Simulation summary

compound	space group	system	theory	result	observed
KVHFCl2	Pmmm	-	SevenNet-0 (machine-learned potential)	isotropic shear modulus μ (Hill approximation) 15.43 GPa; modulus of elasticity (Hill average) 40.14 GPa; Poisson's ratio (Voigt–Reuss–Hill average) 0.301; isotropic aggregate VP 4.739 km s⁻¹; aggregate shear-wave velocity VS 2.530 km s⁻¹; Debye temperature ΘD from the average sound velocity 306.1 K	-
KBaAs	F-43m	at the lattice parameters of KBaSb	LDA	isotropic shear modulus μ (Hill approximation) 9.28 GPa; modulus of elasticity (Hill average) 22.41 GPa; elastic constant C11 33.81 GPa; elastic constant C12 2.26 GPa; elastic constant C44 6.40 GPa	-
MnCo7	Im-3m	-	MEAM (force field)	isotropic shear modulus μ (Hill approximation) 57.72 GPa; modulus of elasticity (Hill average) 157.6 GPa; elastic constant C11 214.4 GPa; elastic constant C12 184.3 GPa; elastic constant C44 129.1 GPa; Poisson's ratio (Voigt–Reuss–Hill average) 0.365	-
Cd2HgS2Se	Imm2	-	PBEsol	isotropic shear modulus μ (Hill approximation) 16.30 GPa; modulus of elasticity (Hill average) 44.70 GPa; Poisson's ratio (Voigt–Reuss–Hill average) 0.371; isotropic aggregate VP 3.638 km s⁻¹; aggregate shear-wave velocity VS 1.646 km s⁻¹	-
ordered TaW0.25Mo0.75	Fmmm	-	MACE-MPA-0 (machine-learned potential)	isotropic shear modulus μ (Hill approximation) 80.93 GPa; modulus of elasticity (Hill average) 221.2 GPa; Γ-point frequency of the computational cell's topmost phonon branch 214.4 cm^-1; relative energy vs. Pmmm ordering 2.653 meV atom⁻¹; Poisson's ratio (Voigt–Reuss–Hill average) 0.366; isotropic aggregate VP 5.118 km s⁻¹	-
KCdBiBr6	P312	-	r2SCAN	isotropic shear modulus μ (Hill approximation) 5.54 GPa; modulus of elasticity (Hill average) 14.71 GPa; elastic constant C11 29.68 GPa; elastic constant C12 16.21 GPa; elastic constant C13 9.92 GPa	-
GdSH	P-6m2	-	r2SCAN	isotropic shear modulus μ (Hill approximation) 70.13 GPa; modulus of elasticity (Hill average) 168.7 GPa; elastic constant C11 199.4 GPa; elastic constant C12 59.23 GPa; elastic constant C13 32.47 GPa; elastic constant C33 204.1 GPa	-
TiSn2S3Se3	R3	-	PET-OMat-S+D3(BJ) (machine-learned potential)	isotropic shear modulus μ (Hill approximation) 18.45 GPa; modulus of elasticity (Hill average) 47.41 GPa; elastic constant C11 105.4 GPa; elastic constant C12 39.11 GPa; elastic constant C13 18.39 GPa; elastic constant C33 32.49 GPa	-
LiTlO	Pmmn	-	PBEsol	isotropic shear modulus μ (Hill approximation) 12.42 GPa; modulus of elasticity (Hill average) 33.13 GPa; Poisson's ratio (Voigt–Reuss–Hill average) 0.333; isotropic aggregate VP 2.531 km s⁻¹; aggregate shear-wave velocity VS 1.265 km s⁻¹	-
NiMg3	Pm-3m	-	PET-OMat-S (machine-learned potential)	isotropic shear modulus μ (Hill approximation) 26.59 GPa; modulus of elasticity (Hill average) 69.71 GPa; elastic constant C11 72.43 GPa; elastic constant C12 55.90 GPa; elastic constant C44 55.01 GPa; Poisson's ratio (Voigt–Reuss–Hill average) 0.311	-
MoNbAs3	C2/m	-	PET-OMAD-S (machine-learned potential)	isotropic shear modulus μ (Hill approximation) 52.78 GPa; modulus of elasticity (Hill average) 135.2 GPa; Poisson's ratio (Voigt–Reuss–Hill average) 0.281; isotropic aggregate VP 4.739 km s⁻¹; aggregate shear-wave velocity VS 2.616 km s⁻¹; Debye temperature ΘD from the average sound velocity 332.3 K	-
MgH12TeO9	R3	-	MACE-MPA-0 (machine-learned potential)	isotropic shear modulus μ (Hill approximation) 15.61 GPa; modulus of elasticity (Hill average) 39.42 GPa; elastic constant C11 73.77 GPa; elastic constant C12 34.00 GPa; elastic constant C13 10.33 GPa; elastic constant C33 29.15 GPa	-
α-CO	-	-	PET-MAD-S 1.6+D3(BJ) (machine-learned potential)	isotropic shear modulus μ (Hill approximation) 1.84 GPa; modulus of elasticity (Hill average) 4.66 GPa; elastic constant C11 4.71 GPa; elastic constant C12 2.58 GPa; elastic constant C44 2.66 GPa; Poisson's ratio (Voigt–Reuss–Hill average) 0.264	C11 2.41 GPa (α, 61 K, ultrasonic), C12 1.44 GPa (α, 61 K, ultrasonic)
Pb2IrBiO6	R-3	-	MACE-MPA-0 (machine-learned potential)	isotropic shear modulus μ (Hill approximation) 34.04 GPa; modulus of elasticity (Hill average) 90.65 GPa; Poisson's ratio (Voigt–Reuss–Hill average) 0.332; isotropic aggregate VP 3.661 km s⁻¹; aggregate shear-wave velocity VS 1.837 km s⁻¹; Debye temperature ΘD from the average sound velocity 248.7 K	-
TaIr2Al5	I4/mmm	-	PET-OMat-S (machine-learned potential)	isotropic shear modulus μ (Hill approximation) 85.35 GPa; modulus of elasticity (Hill average) 216.4 GPa; elastic constant C11 257.1 GPa; elastic constant C12 120.6 GPa; elastic constant C13 109.0 GPa; elastic constant C33 214.2 GPa	-
Sr2Ca2PBiO	I4mm	-	SevenNet-0+D3(BJ) (machine-learned potential)	isotropic shear modulus μ (Hill approximation) 21.76 GPa; modulus of elasticity (Hill average) 56.80 GPa; elastic constant C11 86.44 GPa; elastic constant C12 36.28 GPa; elastic constant C13 32.78 GPa; elastic constant C33 65.69 GPa	-
Bi2Te3	Imm2	-	PBEsol	isotropic shear modulus μ (Hill approximation) 6.32 GPa; modulus of elasticity (Hill average) 17.61 GPa; Poisson's ratio (Voigt–Reuss–Hill average) 0.393; isotropic aggregate VP 2.161 km s⁻¹; aggregate shear-wave velocity VS 0.906 km s⁻¹; Debye temperature ΘD from the average sound velocity 93.70 K	Bi2Te3 (R-3m): shear modulus 18 GPa (polycrystal, 300 K, resonant ultrasound), Young's modulus 47 GPa (polycrystal, 300 K, resonant ultrasound), longitudinal speed of sound 2.8 km/s (polycrystal, 300 K, resonant ultrasound), transverse speed of sound 1.55 km/s (polycrystal, 300 K, resonant ultrasound); Bi2Te3 (rhombohedral, R-3m): Debye temperature 155 K
Pb5Ge4Si7	Pm	-	PET-MAD-S 1.6 (machine-learned potential)	isotropic shear modulus μ (Hill approximation) 21.52 GPa; modulus of elasticity (Hill average) 57.14 GPa; Poisson's ratio (Voigt–Reuss–Hill average) 0.328; isotropic aggregate VP 3.740 km s⁻¹; aggregate shear-wave velocity VS 1.893 km s⁻¹; Debye temperature ΘD from the average sound velocity 212.4 K	-
Ni7Pt2	P-31m	-	MACE-MPA-0 (machine-learned potential)	isotropic shear modulus μ (Hill approximation) 86.46 GPa; modulus of elasticity (Hill average) 228.6 GPa; elastic constant C11 355.8 GPa; elastic constant C12 169.3 GPa; elastic constant C13 130.0 GPa; elastic constant C33 360.0 GPa	-
Cu4AlGaO7	P6_3/mmc	-	SevenNet-0 (machine-learned potential)	isotropic shear modulus μ (Hill approximation) 22.80 GPa; modulus of elasticity (Hill average) 64.99 GPa; elastic constant C11 177.2 GPa; elastic constant C12 139.9 GPa; elastic constant C13 109.2 GPa; elastic constant C33 230.7 GPa	-
Ti2SiGe	C2/m	-	PET-OMat-S (machine-learned potential)	isotropic shear modulus μ (Hill approximation) 44.43 GPa; modulus of elasticity (Hill average) 118.8 GPa; Poisson's ratio (Voigt–Reuss–Hill average) 0.337; isotropic aggregate VP 5.846 km s⁻¹; aggregate shear-wave velocity VS 2.902 km s⁻¹; Debye temperature ΘD from the average sound velocity 389.2 K	-
PdSnS	Pca2_1	-	PBEsol	isotropic shear modulus μ (Hill approximation) 49.74 GPa; modulus of elasticity (Hill average) 130.1 GPa; Poisson's ratio (Voigt–Reuss–Hill average) 0.307; isotropic aggregate VP 4.888 km s⁻¹; aggregate shear-wave velocity VS 2.577 km s⁻¹; Debye temperature ΘD from the average sound velocity 321.4 K	-
SnSi3Bi4S4	P1	-	PET-OMat-S+D3(BJ) (machine-learned potential)	isotropic shear modulus μ (Hill approximation) 11.77 GPa; modulus of elasticity (Hill average) 30.38 GPa; Poisson's ratio (Voigt–Reuss–Hill average) 0.290	-
KAsSeTe	R3m	-	PET-MAD-S 1.6 (machine-learned potential)	isotropic shear modulus μ (Hill approximation) 17.44 GPa; modulus of elasticity (Hill average) 44.87 GPa; elastic constant C11 60.61 GPa; elastic constant C12 24.65 GPa; elastic constant C13 21.66 GPa; elastic constant C33 58.08 GPa	-
Zn4MnSe4Te	I-4	-	PET-OMat-S (machine-learned potential)	isotropic shear modulus μ (Hill approximation) 21.26 GPa; modulus of elasticity (Hill average) 56.04 GPa; elastic constant C11 74.99 GPa; elastic constant C12 36.94 GPa; elastic constant C13 42.52 GPa; elastic constant C33 68.42 GPa	-
MoTiSn2Se8	C2/m	-	PET-OMat-S (machine-learned potential)	isotropic shear modulus μ (Hill approximation) 15.90 GPa; modulus of elasticity (Hill average) 39.97 GPa; Poisson's ratio (Voigt–Reuss–Hill average) 0.257; isotropic aggregate VP 3.023 km s⁻¹; aggregate shear-wave velocity VS 1.729 km s⁻¹; Debye temperature ΘD from the average sound velocity 192.2 K	-
Ba3Ga2O6	I4/mmm	-	SevenNet-l3i5+D3(BJ) (machine-learned potential)	isotropic shear modulus μ (Hill approximation) 45.35 GPa; modulus of elasticity (Hill average) 118.0 GPa; elastic constant C11 140.4 GPa; elastic constant C12 102.2 GPa; elastic constant C13 57.37 GPa; elastic constant C33 174.7 GPa	-
LiAgIn2Se4	Ama2	-	SevenNet-0 (machine-learned potential)	isotropic shear modulus μ (Hill approximation) 9.58 GPa; modulus of elasticity (Hill average) 26.13 GPa; Γ-point frequency of the computational cell's topmost phonon branch 327.9 cm^-1; relative energy vs. I-4 ordering 33.80 meV atom⁻¹; Poisson's ratio (Voigt–Reuss–Hill average) 0.364; isotropic aggregate VP 3.034 km s⁻¹	-
MnFe2Ni	P4/mmm	-	MEAM (force field)	isotropic shear modulus μ (Hill approximation) 51.51 GPa; modulus of elasticity (Hill average) 139.7 GPa; elastic constant C11 254.8 GPa; elastic constant C12 96.09 GPa; elastic constant C13 141.4 GPa; elastic constant C33 194.2 GPa	-
Ag3Sn5	Pmmm	-	PET-MAD-S 1.6 (machine-learned potential)	isotropic shear modulus μ (Hill approximation) 9.23 GPa; modulus of elasticity (Hill average) 26.24 GPa; Poisson's ratio (Voigt–Reuss–Hill average) 0.421; isotropic aggregate VP 2.865 km s⁻¹; aggregate shear-wave velocity VS 1.057 km s⁻¹; Debye temperature ΘD from the average sound velocity 125.5 K	-
HfMnRhGe	F-43m	-	PBEsol	isotropic shear modulus μ (Hill approximation) 86.73 GPa; modulus of elasticity (Hill average) 228.9 GPa; elastic constant C11 343.2 GPa; elastic constant C12 145.4 GPa; elastic constant C44 79.45 GPa	-
CaPtO3	Cmcm	-	r2SCAN	isotropic shear modulus μ (Hill approximation) 80.11 GPa; modulus of elasticity (Hill average) 207.7 GPa; Poisson's ratio (Voigt–Reuss–Hill average) 0.296; isotropic aggregate VP 5.822 km s⁻¹; aggregate shear-wave velocity VS 3.132 km s⁻¹	-